Simulation summary

We ran r2SCAN meta-GGA on CoNiSn₂ (space group #164) (remark: doubtful: it includes the strain energy of another functional's geometry) and found that its enthalpy of formation is -0.04 eV atom⁻¹.
We ran HSE03 on an atomically thin sheet of SnGeSb₄Te₈ (+1% uniaxial strain along the shortest lattice vector) and found that its calculated E_g is 0.69 eV.
We ran DFT (PBEsol) on RhCuAl₄ (space group #97) (under uniaxial strain of +2% in the [001] direction, other dimensions fixed) and found that its uniaxial tensile stress (negative in compression) is 3.837 GPa.
We ran PBEsol+D3 on rock salt AlN and found that its average volume per atom is 8.2 Å^3/atom. Measurements on AlN (P63mc) find a volume of 10.43 Å³/atom (diffraction).
When AuAlCl₄ (space group #12) (at 4 GPa) is calculated with HSE06@PBE, the calculated E_g is 2.91 eV.
We ran r2SCAN meta-GGA on Ru₂NbCN₂ (space group #6) and found that its DOS within ~0.2 eV of E_F is 0.659 states/eV per atom.
We ran DFT (PBEsol) on Ca₃MnO₄ (space group #12) (-0.5% (010) biaxial strain) and found that its lattice parameter a is 10.87 angstrom, its unit-cell parameter b is 3.332 angstrom, its c-axis lattice parameter is 5.713 angstrom, its ρ is 3.894 g/cm^3, its avg. NN distance r_NN is 2.302 angstrom and its shortest O–X distance (X in the first shell) is 2.283 angstrom.
We ran DFT-LDA on rutile TiO₂ and found that its average volume per atom is 10.1 Å^3/atom. Experimentally, it has a volume of 10.41 Å³/atom (diffraction).
We ran revPBE+D3(BJ) on InGaAs₂ (space group #160) (at the lattice parameters of InGaP₂) (remark: without LO-TO splitting) and found that its ω_max(Γ) is 298 cm^-1.
When Al3In (space group I4/mmm) (+1% biaxial strain in the (001) plane) is calculated with DFT (PBEsol) (remark: doubtful: the k-mesh, or the interpolation on it, may be too coarse), the average volume per atom is 18.7 Å^3/atom.
We ran DFT (PBEsol) on Al3GaP4 (space group Cm) (+2.4% uniaxial strain along [010]) and found that its strain energy E_s is 4.425 meV atom⁻¹ and its uniaxial tensile stress (negative in compression) is 2.906 GPa.
When Sb₈Se₃Te (space group #156) is calculated with DFT (PBE) (remark: doubtful), the DOS within ~0.4 eV of E_F is 0.444 states/eV per atom.
We ran DFT (PBE) on CoNiGeSi (space group #4) (-2% (001) biaxial strain) and found that its lattice parameter a is 4.488 angstrom, its unit-cell parameter b is 4.468 angstrom, its c-axis lattice parameter is 4.702 angstrom, its ρ is 7.693 g/cm^3, its avg. NN distance r_NN is 2.351 angstrom and its shortest Ge–X distance (X in the first shell) is 2.395 angstrom.
We ran TPSS on AlBN2 (space group R3m) (+2% biaxial strain in the (0001) plane, other dimensions held) and found that its electron effective mass m* is 0.41 m₀.
We ran PW91 on Mg₃Sb₂ (space group #164) (-2% (10-10) biaxial strain) and found that its lowest optical phonon frequency at Γ (imaginary shown as negative) is 76.32 cm^-1.
When MnCl2 (space group P42/nmc) is calculated with PBE0 (remark: not the ground state), the net magnetic moment μ is 1.67 μB/atom.
When In₃Au₅O₄ (space group #12) is calculated with revTPSS, the DOS within ~0.4 eV of E_F is 0.180 states/eV per atom.
We ran r2SCAN meta-GGA on hcp Rh (space group P63/mmc) and found that its lowest optical phonon frequency at Γ (imaginary shown as negative) is 150.6 cm^-1.
When a sheet of GeSSe is calculated with HSE06@PBE (remark: doubtful), the electron affinity (EA) is 5.65 eV.
When Ga₂AlSbAs₂ (space group #156) is calculated with r2SCAN meta-GGA (remark: without LO-TO splitting), the ω_max(Γ) is 371 cm^-1.
When WMoTa₂S₈ (space group #156) (-1.5% (0001) biaxial strain) is calculated with DFT-LDA, the calculated E_g is 0.00 eV.
When TaNbRu2 (space group P4/mmm) is calculated with DFT (PBEsol), the elastic Debye temperature θ_D is 351.3 K.
When SrCaZr₂O₆ (space group #123) is calculated with SevenNet-0+D3(BJ) (machine-learned potential), the average volume per atom is 14.4 Å^3/atom.
When BiSbSeTe₂ (space group #12) (+1.5% (100) biaxial strain) is calculated with r2SCAN+D3(BJ), the calculated E_g is 0.00 eV.
When KCuMoN2 (space group P-4m2) is calculated with DFT (PBE), the ρ is 4.508 g/cm^3, the avg. NN distance r_NN is 2.215 angstrom, the lattice parameter a is 3.643 angstrom, the c-axis lattice parameter is 6.288 angstrom and the mean distance between the molybdenum site and the 4 closest atoms is 2.056 angstrom.
When HfZr₂N₃ (space group #10) is calculated with DFT (PBEsol), the DOS within ~0.4 eV of E_F is 0.320 states/eV per atom.
When CaTi₂GeO₆ (space group #225) (at 6 GPa) is calculated with DFT (PBEsol) (remark: without LO-TO splitting), the ω_max(Γ) is 923 cm^-1.
We ran r2SCAN meta-GGA on full-Heusler LiPd₂Ge (remark: doubtful: it includes the strain energy of another functional's geometry) and found that its enthalpy of formation is -0.59 eV atom⁻¹.
We ran DFT-LDA on Si₃C₅ (space group #215) and found that its ν (Hill average) is 0.151, its Vickers hardness (empirical model) is 35.60 GPa, its polycrystalline longitudinal sound velocity is 13.05 km s⁻¹, its polycrystalline transverse sound velocity is 8.367 km s⁻¹ and its elastic Debye temperature θ_D is 1321 K.
When InAlP₂ (space group #115) (uniaxial strain ε = +0.5% along [001]) is calculated with PBE0@PBE, the calculated minimum direct band gap is 3.192 eV. Experiment gives Al0.5In0.5P (alloy, F-43m) a smallest direct gap of 2.61 eV (film, 6e+17 carriers per cm³, p-type cladding layer in laser structure, photoreflectance).
When CoB (space group Pnma) (-2.4% uniaxial strain along [010]) is calculated with PET-OMat-S (machine-learned potential), the average volume per atom is 7.7 Å^3/atom. As measured, unstrained CoB (Pnma) has a volume of 7.86 Å³/atom (diffraction).
When VFe5Co4 (space group P4/mmm) is calculated with PET-OMat-S (machine-learned potential), the average volume per atom is 11.6 Å^3/atom.